Simulation summary

orthorhombic Ag7In5 in Imm2, #44, +1.6% uniaxial deformation along [100] by GGA-PBEsol (remark: doubtful) → energy relative to the unstrained cell 0.973 meV/atom
rhombohedral Hg4ZnS2Te3 in R3m, #160 by GGA-PBE → volume 31.3 Å³ per atom
B2 CoGa in Pm-3m, -1.5% biaxial strain in the (001) plane by PET-MAD-S 1.6 (machine-learned potential) → volume 11.3 Å³ per atom [experiment: unstrained CoGa (Pm-3m): volume 11.92 Å³/atom (diffraction)]
rhombohedral CdHgSSe in R3m, #160 by HSE06 → calculated band gap 0.80 eV
rhombohedral CdBe4S3Se2 in R3m, #160 by GGA-PBEsol → volume 17.1 Å³ per atom
monoclinic GeSi3O8 in C2, #5, (001) biaxial strain, ε = -2.25% by GGA-PBE → longest distance from Ge to its first shell of neighbours 1.755 Å, strain normal to the (001) plane -0.013 %
cubic Zn4WO7 in F-43m, #216, (111) biaxial strain, ε = -2% by GGA-PBE (remark: doubtful: it includes the strain energy of another functional's geometry) → energy relative to the unstrained cell 28.08 meV/atom
trigonal WMo2S6 in P3m1, #156, +1% uniaxial deformation along [11-20] by PBE+D3(BJ) → calculated band gap 0.78 eV
monoclinic Ga3Al2Sb5 in C2, #5 by r²SCAN → lattice constant a 13.76 Å, lattice constant b 6.156 Å, lattice constant c 9.733 Å, density 4.965 g/cm³, mean distance to the nearest neighbour 2.662 Å, β of the conventional cell 135.0 °
orthorhombic NbWAl6 in Cmmm, #65 by GGA-PBEsol (remark: without LO-TO splitting) → highest zone-center phonon frequency 401 cm⁻¹
NaAlH4 in I-4m2 by vdW-DF2 (remark: doubtful: it includes the strain energy of another functional's geometry) → formation energy -0.32 eV per atom [experiment: NaAlH4 (I41/a): formation enthalpy -27 kcal/mol (298 K)]
CdBrI, sheet, +0.8% biaxial strain in its plane by WC → lowest optical phonon at the zone centre (negative if imaginary) 66.63 cm⁻¹
GeV3C3Sn in Pmm2, at 6 GPa by GGA-PBEsol → lattice constant a 3.270 Å, lattice constant b 6.642 Å, lattice constant c 5.053 Å, density 5.753 g/cm³, mean distance to the nearest neighbour 1.996 Å, shortest distance from C to its first shell of neighbours 1.897 Å
monoclinic Hf3Zr2N5 in C2/m, #12 by GGA-PBE → volume 11.9 Å³ per atom
h-BN, (0001) biaxial strain, ε = -1% by GFN1-xTB (tight binding) → energy relative to the unstrained cell 6.399 meV/atom, mean in-plane stress, positive in tension -11.41 GPa
tetragonal WMoO6 in P4/n, #85 by PET-OMat-S (machine-learned potential) → volume 14.1 Å³ per atom
orthorhombic SnBi2Se2S in Imm2, #44, -0.5% uniaxial deformation along [010] by PET-OMat-S (machine-learned potential) → energy relative to the unstrained cell 0.277 meV/atom, uniaxial stress, positive in tension -0.660 GPa
monoclinic TiNbMo2 in C2/m, #12, +4.5% [001]/[010] shear strain by GGA-PBE → calculated band gap 0.00 eV
hexagonal AgCo in P-6m2, #187 by GGA-PBEsol → formation energy 0.46 eV per atom
cubic BaZrO3, pressure: 1.5 GPa by HSE06 → calculated band gap 4.69 eV [experiment: BaZrO3 (cubic perovskite, Pm-3m) at ambient pressure: band gap 4.74 eV (UV-visible transmittance)]
orthorhombic In2AlAsSb2 in Imm2, #44, (100) biaxial strain, ε = +2.4% by LDA → energy relative to the unstrained cell 9.761 meV/atom, mean in-plane stress, positive in tension 2.359 GPa
trigonal ReSSe in P-3m1, #164, using the NbSSe cell parameters by r²SCAN → density of states within about 0.2 eV of the Fermi level 0.936 states/eV per atom
rhombohedral InGaZnO4 in R3m, #160, (0001) biaxial strain, ε = +1.5% by r²SCAN → calculated smallest direct gap 1.569 eV [experiment: unstrained InGaZnO4 (R-3m): band gap 3.27 eV (powder, optical gap)]
orthorhombic SiGeO4 in Cmmm, #65 by GW (G₀W₀@PBE) → calculated smallest direct gap 5.544 eV
trigonal In2PAs in P3m1, #156, (0001) biaxial strain, ε = +1% by HSEsol → calculated band gap 0.60 eV
trigonal W2MoReS8 in P3m1, #156 by GGA-PBE → density of states within about 0.4 eV of the Fermi level 0.251 states/eV per atom
rhombohedral K2MgC2O6 in R-3m, #166 by GGA-PBEsol → mean electron effective mass 1.09 electron masses
tetragonal TiZn2 in I4/mmm, #139 by LDA → density of states within about 0.4 eV of the Fermi level 0.662 states/eV per atom
hexagonal HfTiN2 in P-6m2, #187 by MACE-MPA-0 (machine-learned potential) → formation energy -1.73 eV per atom
rock-salt LiH, -0.8% uniaxial deformation along [111] by GGA-PBEsol (remark: without LO-TO splitting) → highest zone-center phonon frequency 637 cm⁻¹ [experiment: unstrained LiH (Fm-3m): highest zone-centre phonon 592.4 cm⁻¹]
NaAlI4, two-dimensional crystal by GGA-PBE → ionization potential 5.99 eV
orthorhombic Ge2N2O in Cmc21, #36 by PBE+rVV10L → volume 14.0 Å³ per atom [experiment: volume 13.68 Å³/atom (diffraction)]